Calculated properties

| crystal | symmetry | system | theory | result | experimental value |
|---|---|---|---|---|---|
| Pt6SbS11 | P2/m | - | HSE06 | calculated least direct gap 1.23 eV | - |
| mitrofanovite Pt₃Te₄ | - | - | r2SCAN+rVV10 | calculated band gap 0.0 eV | band gap = 0 eV (trigonal layered mitrofanovite, metallic, no gap) |
| BBaCuSe₃ | No. 4 | - | HSE06, of the electrons alone, at long wavelengths | birefringence 0.394; refractive index 2.291 | - |
| CaO₅Sc₃ | No. 63 | - | r2SCAN, from the optical spectrum | plasma energy of the free electrons 2.36 eV | - |
| O₃Rb₂Sn₂ | No. 199 | - | r²SCAN | magnetic moment 0.0 μB/atom | - |
| Cu₂O₂Sr | No. 141 | temperature: 300 | Boltzmann equation in PET-MAD, on a structure that the potential relaxed and DFT didn't | mean lattice thermal conductivity at 300 K by the Boltzmann equation in a learned potential 2.30 W/(m K); lattice thermal conductivity in its best direction at 300 K by the Boltzmann equation in a learned potential 2.45 W/(m K); lattice thermal conductivity in its worst direction at 300 K by the Boltzmann equation in a learned potential 2.23 W/(m K); ratio of the best direction's lattice thermal conductivity to the worst's at 300 K by the Boltzmann equation in a learned potential 1.10; mean lattice thermal conductivity with one isotope of each element at 300 K by the Boltzmann equation in a learned potential 2.31 W/(m K); mean width of the phonons, as a share of their frequency, at 300 K by the Boltzmann equation in a learned potential 6.34 % | - |
| NiO₅Te₂ | No. 15 | - | r2SCAN+U | largest atomic moment 1.72 μB; magnetisation 0.00 T; lead of parallel spins over the best other order -4 meV per magnetic atom | - |
| ordered MgSn₀.₅Ge₀.₅P₂ | No. 82 | - | r²SCAN | formation energy -0.4 eV/atom | - |
| S₃Tl₂ | No. 186 | carriers: both | HSE06 with spin-orbit coupling where it matters, over all directions | electron effective mass 0.38 m_e | - |
| AsSi₂ | No. 166 | - | r2SCAN+rVV10 | bulk modulus 43 GPa | - |
| CrMg₇N₁₂Sn₄ | No. 31 | - | r2SCAN with the gap of HSE06, with independent particles | film's extinction coefficient k at 193 nm 1.23; film's refractive index n at 193 nm 2.37 | - |
| 2H delafossite AgCoO₂ | - | temperature: 300 | Boltzmann equation in r2SCAN+U | mean lattice thermal conductivity in r2SCAN+U at 300 K 81.3 W/(m K); lattice thermal conductivity in its worst direction at 300 K by the Boltzmann equation in r2SCAN+U 44.48 W/(m K); ratio of the best direction's lattice thermal conductivity to the worst's at 300 K by the Boltzmann equation in r2SCAN+U 2.24; mean width of the phonons, as a share of their frequency, at 300 K by the Boltzmann equation in r2SCAN+U 0.39 %; share of the lattice thermal conductivity that is tunnelling between modes at 300 K by the Boltzmann equation in r2SCAN+U 0.09 % | - |
| Ga₄GeSb₂Se | No. 121 | - | r2SCAN+rVV10 | calculated band gap 0.3 eV | - |
| CrMgO₄Rh | No. 74 | temperature: 300 | Boltzmann equation in PET-OMat, on a structure that the potential relaxed and DFT didn't | mean lattice thermal conductivity at 300 K by the Boltzmann equation in a learned potential 48.74 W/(m K); lattice thermal conductivity in its best direction at 300 K by the Boltzmann equation in a learned potential 55.79 W/(m K); lattice thermal conductivity in its worst direction at 300 K by the Boltzmann equation in a learned potential 45.15 W/(m K); ratio of the best direction's lattice thermal conductivity to the worst's at 300 K by the Boltzmann equation in a learned potential 1.24; mean lattice thermal conductivity with one isotope of each element at 300 K by the Boltzmann equation in a learned potential 49.27 W/(m K); mean width of the phonons, as a share of their frequency, at 300 K by the Boltzmann equation in a learned potential 0.49 % | - |
| Ba₃Hf₂O₇ | No. 139 | - | r²SCAN | bulk modulus 135 GPa | - |
| Cu₉Sc₅Se₁₂ | No. 8 | - | r2SCAN+rVV10 | shear modulus 34 GPa; Young's modulus 88 GPa | - |
| Al₂As₂Ge₂Sr | No. 166 | - | r2SCAN+rVV10 | magnetic moment 0.0 μB/atom | - |
| AuBiS₂ | No. 156 | - | rev-vdW-DF2 | volume 24 Å³/atom | - |
| Li₂N₄Zr₃ | No. 186 | spin-restricted | r²SCAN | volume 11 Å³/atom | - |
| Ga2Al4S9 | Cmc21 | - | r²SCAN | shear modulus 20 GPa; Young's modulus 51 GPa | - |
| AlCoO₃ | No. 148 | temperature: 300 | HSE06 | lattice thermal conductivity along c at 300 K by the Boltzmann equation in HSE06 42.86 W/(m K) | - |
| KLiMgS₄Si | No. 29 | - | r2SCAN+rVV10 | density 2.14 g/cm³; cohesive energy 4.03 eV/atom | - |
| Ni4MoO5 | I4/m | - | r2SCAN+U | largest atomic moment 1.77 μB; magnetisation 0.00 T; size of the spin polarisation at Fermi level 0.00 %; lead of parallel spins over the best other order -8 meV per magnetic atom | - |
| LiO₃Sc₂ | No. 12 | - | r²SCAN | bulk modulus 151 GPa | - |
| Al₂S₃ | No. 9 | - | r2SCAN+rVV10 | density 2.33 g/cm³; cohesive energy 4.59 eV/atom | Al2S3 (P61): cohesive energy = 4.59 eV per atom (heats of formation); Al2S3 (wurtzite, P63mc): density = 2.55 g/cm³ |
| MnO₄Rh₂ | No. 227 | - | HSE06 | magnetic moment 0.0 μB/atom | - |
| W2IrN | P-6m2 | - | r²SCAN | magnetic moment 0.0 μB/atom | - |
| Rh₅S₈Tl | No. 2 | - | r²SCAN | shear modulus 34 GPa; Young's modulus 88 GPa | - |
| ScSe₃Si | No. 148 | temperature: 600, bands: hse06, carriers: electrons, doping: 19 | phonons at Γ and the response to a field (r2SCAN+rVV10) | static permittivity, as AMSET was given it 11.6; polar phonon's effective energy 36 meV | - |
| RaCdSiS4 | Ama2 | - | r2SCAN+rVV10 | static dielectric constant 8 | - |
| C₂Li₂O₄ | No. 14 | - | r²SCAN | volume 9 Å³/atom | - |
| GeO₅Pm₂ | No. 14 | temperature: 300 | Boltzmann equation in the hybrid HSE06 | mean lattice thermal conductivity in HSE06 at 300 K 2.17 W/(m K); lattice thermal conductivity in its worst direction at 300 K by the Boltzmann equation in HSE06 1.66 W/(m K); ratio of the best direction's lattice thermal conductivity to the worst's at 300 K by the Boltzmann equation in HSE06 1.52; mean width of the phonons, as a share of their frequency, in HSE06 at 300 K 2.8 %; share of the lattice thermal conductivity that is tunnelling between modes at 300 K by the Boltzmann equation in HSE06 21.90 % | - |